According to HISS, Mg$_{2}$LiNi in P4/mmm, tetragonal (at the lattice parameters of Mg$_{2}$PdNi) has a calculated electronic band gap of 0.00 eV.

At the HSE06 level, β-PbO2 in P42/mnm (-0.75% uniaxial strain along [100]) shows an average volume per atom of 13.8 Å³ per atom. Measurements on unstrained PbO2 (P42/mnm) find a volume of 13.88 Å³/atom (diffraction).

At the rev-vdW-DF2 level, TiMo$_{2}$Al in Ama2, orthorhombic shows a DOS near E$_{F}$ (about ±0.2 eV) of 1.071 states/eV per atom.

At the GAM level, Ti$_{3}$Ir$_{2}$CuGaAl$_{2}$ in Amm2, orthorhombic shows a ΔE$_{f}$ of -0.57 eV atom⁻¹.

According to PET-MAD-S 1.6 (machine-learned potential), Cd4SSeTe2 in P-42m (remark: without LO-TO splitting) has a highest Γ-point phonon frequency of 234 1/cm.

According to r2SCAN, Ti6TaMoGe4 in C2/m, monoclinic has a ρ$_{calc}$ of 7.512 g cm⁻³, a mean NN distance of 2.690 angstrom, a length of lattice vector a of 8.446 angstrom, a lattice parameter b of 7.025 angstrom, a lattice parameter c of 6.706 angstrom and a lattice angle β of the conventional cell of 108.3 °.

At the r2SCAN level, ZrTa$_{2}$Ga$_{4}$ in I4/mmm, tetragonal shows an electron-phonon resistivity at 300 K of 39.3 micro-ohm cm.

According to PBEsol, Cs$_{2}$ThAu$_{2}$Te$_{4}$ in C2/m, monoclinic has a ΔE$_{f}$ of -0.88 eV atom⁻¹.

According to HSE06, GeSe$_{2}$ in P-3m1, trigonal (remark: doubtful: it relaxed to a cell whose proportions differ from the given one's by over 8%) has a calculated electronic band gap of 0.49 eV. Measurements on GeSe2 (amorphous, glass) find an optical gap of 2.24 eV (approximate).

According to r2SCAN, Y2AuCu3 in P4mm has a ρ$_{calc}$ of 8.506 g cm⁻³, a mean NN distance of 2.806 angstrom, a length of lattice vector a of 3.544 angstrom, a lattice parameter c of 8.791 angstrom and an avg. NN distance at the Au site (14 neighbors) of 3.108 angstrom.

At the PBEsol level, ordered SrS$_{0.25}$Se$_{0.75}$ in P4/mmm, tetragonal (remark: without LO-TO splitting) shows a highest Γ-point phonon frequency of 221 1/cm.

According to PBEsol, YAgSn in P-6m2 (remark: doubtful) has a phonon-limited basal-plane resistivity at room temperature of 31.28 micro-ohm cm, an e-ph resistivity at room temperature (I ∥ c) of 117.1 micro-ohm cm, an electron-phonon mass enhancement parameter λ of 0.180 and an electron mean free path at room temperature of 17.72 nm.

According to rVV10, TaN$_{2}$F$_{4}$ in P-1, triclinic (remark: without LO-TO splitting) has a highest Γ-point phonon frequency of 2314 1/cm.

At the PET-MAD-S 1.6 (machine-learned potential) level, MgCdF4 in I41md shows a polycrystalline shear wave velocity of 2.478 km/s and a Debye temperature Θ$_{D}$ from the average sound velocity of 353.5 K.

According to GLLB-SC, GaAlN2 in R-3m (+2.4% uniaxial strain along [11-20]) has a calculated minimum vertical band gap of 4.385 eV.

According to PBEsol, TiMoSi$_{2}$ in Immm, orthorhombic has a Poisson's ratio (Voigt–Reuss–Hill average) of 0.308, an aggregate compressional wave velocity V$_{P}$ of 6.906 km/s, a polycrystalline shear wave velocity of 3.636 km/s and a Debye temperature Θ$_{D}$ from the average sound velocity of 501.2 K.

According to Stillinger-Weber (force field), HgZn$_{2}$CdSSe$_{3}$ in Cm, monoclinic (+0.75% biaxial strain parallel to (001)) (remark: without LO-TO splitting) has a highest Γ-point phonon frequency of 416 1/cm.

According to r2SCAN, Zr$_{3}$As$_{2}$O$_{3}$ in Cmcm, orthorhombic has a ΔE$_{f}$ of -2.22 eV atom⁻¹.

At the PBEsol level, Mg$_{2}$AgGaTe$_{4}$ in I-42m, tetragonal (remark: doubtful) shows a direction-averaged optical dielectric constant of 8.011 and a directionally averaged long-wavelength refractive index of 2.830.

According to r2SCAN, Nb$_{5}$Mo in Cmmm, orthorhombic (uniaxial strain ε = -1.2% along [010]) has a DOS near E$_{F}$ (about ±0.2 eV) of 1.218 states/eV per atom, a strain energy of -0.030 meV per atom and a σ$_{uniaxial}$ (tensile > 0) of -0.086 GPa.

At the SevenNet-l3i5 (machine-learned potential) level, ZrTaC$_{2}$ in P-3m1, trigonal shows an average volume per atom of 12.2 Å³ per atom.

At the PBEsol level, MgY4Zn2Al in R-3m shows a calculated electronic band gap of 0.00 eV.

According to r2SCAN+SOC, SrSnF6 in Fm-3m has an average volume per atom of 21.0 Å³ per atom.

According to HSE06, ZnWN$_{2}$ in P6$_{3}$mc, hexagonal has a min. optical phonon freq. at Γ (imag. as negative) of 47.09 1/cm.

At the PBEsol level, LuScTa$_{2}$O$_{8}$ in C2, monoclinic shows a hole effective mass (harmonic mean over directions) of 2.081 m_0, a VRH shear modulus G of 72.39 GPa, an E$_{VRH}$ of 190.6 GPa, a Poisson's ratio (Voigt–Reuss–Hill average) of 0.317 and an aggregate compressional wave velocity V$_{P}$ of 5.567 km/s.

According to HSEsol, Nb$_{2}$Ti$_{3}$Mn in R-3m, rhombohedral has a c$_{44}$ of 74.88 GPa, a Poisson's ratio (Voigt–Reuss–Hill average) of 0.295, an aggregate compressional wave velocity V$_{P}$ of 6.468 km/s, a polycrystalline shear wave velocity of 3.485 km/s and a Debye temperature Θ$_{D}$ from the average sound velocity of 463.1 K.

According to MS-B86bl, RhSn$_{2}$ in I4/mcm, tetragonal has an average volume per atom of 19.6 Å³ per atom. Experimentally, it has a volume of 19.25 Å³/atom (diffraction).

According to r2SCAN+D3(BJ), GaBr$_{2}$ in C2/m, monoclinic (remark: without LO-TO splitting) has a highest Γ-point phonon frequency of 319 1/cm.

According to r2SCAN, V4NiPd in Cmmm has a ΔE$_{f}$ of -0.15 eV atom⁻¹.

At the M05-2X level, RbScPH in P6$_{3}$mc, hexagonal shows a calculated electronic band gap of 4.93 eV.

According to PBEsol, Cu$_{2}$In$_{2}$SSe$_{3}$ in C2, monoclinic has a VRH shear modulus G of 23.59 GPa, an E$_{VRH}$ of 63.25 GPa, a Poisson's ratio (Voigt–Reuss–Hill average) of 0.341, an aggregate compressional wave velocity V$_{P}$ of 4.174 km/s, a polycrystalline shear wave velocity of 2.052 km/s and a Debye temperature Θ$_{D}$ from the average sound velocity of 240.6 K.

At the HSE06 level, CdHg$_{2}$Zn$_{2}$Te$_{5}$ in R3m, rhombohedral shows a calculated minimum vertical band gap of 0.878 eV.